According to DFT (r2SCAN), CrFeGe (space group P4/mmm) has a formation energy of 0.05 eV per atom. According to r2SCAN+rVV10, copper metastannate (space group #167) has a formation energy of -1.32 eV per atom. At the r2SCAN+rVV10 level, MoYSe3 (space group #14) (non-spin-polarized) shows a formation energy of -1.28 eV per atom. According to r2SCAN+rVV10, GeV3OS4 (space group #12) has a formation energy of -1.28 eV per atom. At the r2SCAN+U level, lanthanum cobaltate (space group #11) shows a formation energy of -2.55 eV per atom. Measurements on LaCoO3 (R-3c) find a formation enthalpy of -1232 kJ/mol, or -2.554 eV/atom (powder, 298.15 K, acid solution calorimetry). At the r2SCAN+U level, Ca3Cu4O7 (space group Cmmm) shows a formation energy of -1.86 eV per atom. At the r2SCAN+rVV10 level, titanium(IV) fluoride (space group #113) shows a formation energy of -3.66 eV per atom. Experiment gives TiF4 (Pnma) a formation enthalpy of -1650 kJ/mol (298 K). At the DFT (r2SCAN) level, TcN (space group Im-3) shows a formation energy of -0.12 eV per atom. According to r2SCAN+U, ZrScCoO5 (space group #61) has a formation energy of -3.02 eV per atom. According to DFT (r2SCAN), SnV4Sc4Ge3 (space group #38) has a formation energy of -0.55 eV per atom. According to DFT (r2SCAN), TaSr3O5 (space group #146) has a formation energy of -3.04 eV per atom. According to DFT (r2SCAN), IrZnGa2 (space group P42/mnm) has a formation energy of -0.43 eV per atom. According to DFT (r2SCAN), BaMn2N2 (space group I4/mmm) has a formation energy of -0.67 eV per atom. According to r2SCAN+U, Cu2Sr6LiO9 (space group #71) has a formation energy of -2.43 eV per atom. At the DFT (r2SCAN) level, CdKAs (space group #62) shows a formation energy of -0.54 eV per atom. According to r2SCAN+rVV10, SbSiTe4 (space group #2) has a formation energy of -0.08 eV per atom.